crystal & space group & case & lab value & functional & remark & result \\
\hline
cubic LuAuSn & F-43m & - & - & PET-OMAD-S (machine-learned potential) & - & B0 91 GPa \\
rhombohedral MgAl2S2Se2 & R-3m & - & - & DFT (LDA) & - & directionally averaged hole effective mass (harmonic mean) 0.906 m_0 \\
trigonal ordered Hg0.5Mg0.5Se & P3m1 & ordered P3m1 structure with 25% unlike-atom pairs & - & RPBE & doubtful: it includes the strain energy of another functional's geometry & total energy with respect to the P63mc-ordered phase -5.289 meV per atom \\
rhombohedral In4Ga3As7 & R3m & ordered R3m structure with 29% unlike-atom pairs & - & SevenNet-l3i5 (machine-learned potential) & without LO-TO splitting & top zone-centre optical mode 228 1/cm \\
trigonal ordered GaSe0.25S0.75 & P3m1 & +2.4% uniaxial strain parallel to [1-100] & - & PBE+D3(BJ) & - & lattice constant a 3.710 Å; c 15.49 Å; mass per unit volume 4.143 g cm⁻³; avg. NN distance rNN 2.391 Å; shortest center-to-vertex distance in the Se coordination polyhedron 2.452 Å; maximum first-shell bond length around selenium 2.463 Å \\
orthorhombic W2In2BC & Amm2 & using the W2Al2BC cell parameters & - & revPBE & - & mean density of states in a window of roughly ±0.2 eV centred on EF 0.343 states/eV per atom \\
orthorhombic In6Ga2Te7S & Amm2 & - & - & r2SCAN+rVV10 & doubtful: it includes the strain energy of another functional's geometry & enthalpy of formation -0.38 eV/atom \\
hexagonal Au2HgIn & P-6m2 & at 0.5 GPa & - & DFT (LDA) & - & mean atomic volume 21.4 Å³ per atom \\
TiNi & Pmma & at 9 GPa & - & PET-OMAD-S (machine-learned potential) & - & enthalpy difference with respect to the CsCl-type structure -39.18 meV per atom \\
trigonal InGa2SbAs2 & P3m1 & - & - & optB88-vdW & - & B0 51 GPa \\
rhombohedral Li6SbBi & R-3m & (0001)-plane biaxial strain: -0.5% & - & DFT-PBEsol & - & mean atomic volume 17.5 Å³ per atom \\
trigonal ordered CdS0.5Se0.5 & P3m1 & +2% uniaxial strain parallel to [0001] & - & DFT-HSE06 & - & theoretical band gap 1.26 eV \\
cubic ZrPtGe & F-43m & - & - & DFT-PBE & - & static dielectric constant ε0 21.4 \\
orthorhombic TiTaCo2Si2 & Pmn21 & +1.5% uniaxial strain parallel to [001] & - & DFT-PBEsol & - & theoretical band gap 0.00 eV \\
trigonal GaAlAsSb & P3m1 & (0001)-plane biaxial strain: -2% & - & PBE+D3(BJ) & - & mean atomic volume 24.9 Å³ per atom \\
cubic cesium tin bromide & - & - & - & vdW-DF-cx & - & G_VRH 9.98 GPa; Hill-averaged Young's modulus 26.00 GPa; elastic stiffness constant C11 53.56 GPa; elastic stiffness constant C12 6.27 GPa; elastic stiffness constant C44 5.10 GPa \\
hexagonal InGa2N3 & P63mc & +3% strain along the [11-20] axis, no transverse cell relaxation & - & HSE06@PBE & - & theoretical band gap 1.49 eV \\
trigonal ordered Sc0.5Al0.5N & P3m1 & (0001)-plane biaxial strain: +3% & - & DFT-HSE06 & - & theoretical direct band gap 3.867 eV \\
tetragonal SnPb3O4 & I4mm & (001)-plane biaxial strain: -1.2% & - & rev-vdW-DF2 & - & strain component in the direction normal to (001) 1.755 % \\
monoclinic Rb2Na2Se3S3 & Cm & - & - & PBE+D3(BJ) & - & mean atomic volume 27.0 Å³ per atom \\
tetragonal TiCo2Al2 & I4/mmm & - & - & PET-OMat-S (machine-learned potential) & - & elastic stiffness constant C44 129.0 GPa; Poisson's ratio (Voigt–Reuss–Hill average) 0.274; longitudinal wave velocity of the polycrystalline aggregate 6.492 km/s; isotropic aggregate VS 3.624 km/s; Debye temperature (elastic) 505.5 K \\
rhombohedral ferric oxide & R-3c & (0001)-plane biaxial strain: -0.8% & unstrained Fe2O3 (corundum-type alpha, R-3c): a = 5.036, c = 13.751 Å (hexagonal setting, powder XRD) & DFT-PBEsol & doubtful: the run may have ended in a false, metastable or unconverged electronic or spin state & lattice constant a 4.691 Å \\
ordered MoSe0.5Te1.5 & - & 2D sheet, uniaxially strained in-plane by -0.5%, normal to a shortest lattice vector & - & DFT-HSE06 & - & theoretical band gap 1.76 eV \\
B2 FeCo & Pm-3m & - & saturation moment per atom = 2.35 μB (CuZn type, 0 K, ordered state) & DFT (LDA) & - & net magnetic moment μ 2.16 μ_B/atom \\
rhombohedral ScInAlGaO6 & R3 & -2.25% biaxial strain in (0001), no Poisson relaxation & - & DFT-PBEsol & - & avg. NN distance rNN 1.920 Å; shortest center-to-vertex distance in the Ga coordination polyhedron 1.923 Å; maximum first-shell bond length around gallium 2.041 Å \\
wurtzite zinc sulfide & - & +1.5% biaxial strain in (10-10), no Poisson relaxation & - & PET-MAD-S 1.6 (machine-learned potential) & - & energy difference ΔE with respect to the unstrained lattice 4.780 meV per atom; avg. in-plane stress (+ = tension) 2.509 GPa \\
tetragonal HfCoVSi2 & I-4m2 & - & - & SevenNet-0 (machine-learned potential) & - & mean atomic volume 14.4 Å³ per atom \\
cubic double perovskite Sr2AlSbO6 & - & at 5 GPa & - & DFT-PBE & - & lattice constant a 7.789 Å; mass per unit volume 5.904 g cm⁻³; avg. NN distance rNN 2.087 Å; shortest center-to-vertex distance in the Sb coordination polyhedron 1.983 Å; maximum first-shell bond length around antimony 1.983 Å; ΔV/V -2.988 % \\
Sc2O2Te & I4/mmm & - & - & DFT-r2SCAN & - & CBM effective mass 1.54 m_0 \\
tetragonal FeMnSbO6 & P42nm & - & - & PBE+U & - & mean atomic volume 10.9 Å³ per atom \\
Pb6CdSe7 & R-3m & - & - & DFT-r2SCAN & doubtful & CBM effective mass 0.15 m_0 \\
trigonal FeCoNi & P3m1 & - & - & PBE+D2 & - & mean density of states in a window of roughly ±0.2 eV centred on EF 1.188 states/eV per atom; average band velocity magnitude at EF 2.526 10⁵ m/s; spin polarisation near the Fermi level -67.52 %; largest local magnetic moment (spin contribution) 2.426 Bohr magnetons \\